Computed values

Compound, Space group, Case, Theory, Remark, Result, experiment
monoclinic ThHfO₄, "P2/c, #13", -, r2SCAN+rVV10, -, volume 13 Å³/atom, -
MnAsO4, P21/c, -, DFT-r2SCAN, -, bulk modulus B 73 GPa, -
CaMgZnP2, P2/m, -, HSE06 with spin-orbit coupling, -, "E_g,dir − E_g (HSE06+SOC) 0.16 eV; E_g(HSE06) − E_g(HSE06+SOC) 0.01 eV", -
perovskite YGaO3, Pnma, -, DFT-r2SCAN, -, formation energy from the elements -3.0 eV atom⁻¹, -
orthorhombic OsInGa₂, "Pmn2₁, #31", -, evGW0, -, computed electronic band gap 1.0 eV, -
triclinic Cu₂Ti₅O₁₁, "P1̄, #2", -, DFT-r2SCAN, -, mass per unit volume 3.94 g/cm^3; decomposition energy ΔE_d (compound minus competing phases) 66 meV/atom; cohesive energy 6.26 eV atom⁻¹, -
Sr2FeTiO6, P4/mmm, -, r2SCAN+U, -, volume 12 Å³/atom, -
tetragonal Co₂Pt₂N, "I4/mmm, #139", -, DFT-r2SCAN, -, formation energy from the elements 0.1 eV atom⁻¹, -
monoclinic YMgAlGeO₆(221̄), "P2₁/c, #14", -, DFT-r2SCAN, -, specific surface energy 1.1 J/m2, -
Bi2O2S, Pnnm, -, r2SCAN+rVV10, -, volume 18 Å³/atom, -
cubic Li₅Al₃Se₆Br₂, "I4̄3m, #217", -, DFT-HSE06, -, computed electronic band gap 4.4 eV, -
triclinic Sr₅Ru₈O₂₄(O₂)₂, "P1̄, #2", -, DFT-r2SCAN, -, mass per unit volume 4.87 g/cm^3; decomposition energy ΔE_d (compound minus competing phases) 34 meV/atom; cohesive energy 4.98 eV atom⁻¹, -
chalcopyrite In₀.₅Al₀.₅As, -, -, DFT-r2SCAN, -, mass per unit volume 4.76 g/cm^3; decomposition energy ΔE_d (compound minus competing phases) 2 meV/atom; cohesive energy 3.44 eV atom⁻¹, -
monoclinic gallium(III) arsenate (GaAsO₄), "P2₁/c, #14", -, DFT-r2SCAN, -, mass per unit volume 4.83 g/cm^3; decomposition energy ΔE_d (compound minus competing phases) 24 meV/atom; cohesive energy 4.47 eV atom⁻¹, "GaAsO4 (hexagonal, P3121): density = 4.2 g/cm³"
ZnHfSiO4F2, Pna21, interstitial Ru, "r2SCAN, against HSE06's band edges", -, E_C − E_D 2.64 eV; acceptor charge transition level referenced to the VBM 4.72 eV; deepest defect level measured from the nearest band edge 3.29 eV, -
triclinic In₃AsSe₆, "P1̄, #2", -, r2SCAN+rVV10, -, volume 27 Å³/atom, -
monoclinic CuAu₅Tl₃As₄P₂, "P2₁/m, #11", -, DFT-r2SCAN, -, volume 23 Å³/atom, -
(NO2)8(IF6)(PF6)7, Cmmm, -, HSE06+D3, -, volume 13 Å³/atom, -
cubic IrCu(111), "Fd3̄m, #227", -, DFT-r2SCAN, "on the IrCu3 side of (111), next to Cu and Ir", r2SCAN final-state (FS) energy of H₂O split into neighbouring adsorbates -0.79 eV, -
TiCu2P2, P-3m1, -, DFT-r2SCAN, -, formation energy from the elements -0.6 eV atom⁻¹, -
orthorhombic CsCuHfSe₃, "Cmcm, #63", -, DFT-r2SCAN, -, net magnetization 0.0 μB per atom, -
triclinic Hf₃TiB₈O₂₀, "P1, #1", -, DFT-r2SCAN, -, volume 8 Å³/atom, -
hexagonal Mo₃ZnSi₅, "P6₁22, #178", -, DFT-r2SCAN, -, net magnetization 0.0 μB per atom, -
cubic Fe₇Sn, "Im3̄m, #229", -, DFT-r2SCAN, -, volume 13 Å³/atom, -
cubic Co₂ZrIn(110), "Fm3̄m, #225", -, DFT-r2SCAN, -, adsorption energy of intact NH₃ (r²SCAN) -1.16 eV, -
rhombohedral Sc₆Ni₁₃Pt₃Si₇, "R3m, #160", -, DFT-r2SCAN, -, bulk modulus B 180 GPa, -
orthorhombic BaHgSe₂, "Cmc2₁, #36", -, DFT-HSE06, -, computed electronic band gap 2.6 eV, BaHgSe2 (Pmc21): band gap = 1.56 eV (optical diffuse reflectance spectroscopy)
ScSbO3, R-3, -, DFT-r2SCAN, -, computed smallest valence-to-conduction band separation at the same k-point 4.19 eV, -
orthorhombic Ni₄B₃(013), -, -, DFT-r2SCAN, -, H adsorption energy (r2SCAN) -0.52 eV; S adsorption energy (r2SCAN) -1.77 eV; hydrogen adsorption energy minus sulfur adsorption energy with the r2SCAN meta-GGA functional 1.26 eV, -
orthorhombic Be₂SiC₂, "Ibca, #73", -, DFT-r2SCAN, -, volume 8 Å³/atom, -
monoclinic Sc₃O₄F, "C2/m, #12", Hᵢ, "derived from HSE06, and from the study of a defect (r2SCAN, against HSE06's band edges)", -, H⁺ formation energy at the hydrogen donor level 1.46 eV, -
TaW3, Cmcm, -, DFT-r2SCAN, -, bulk modulus B 289 GPa, -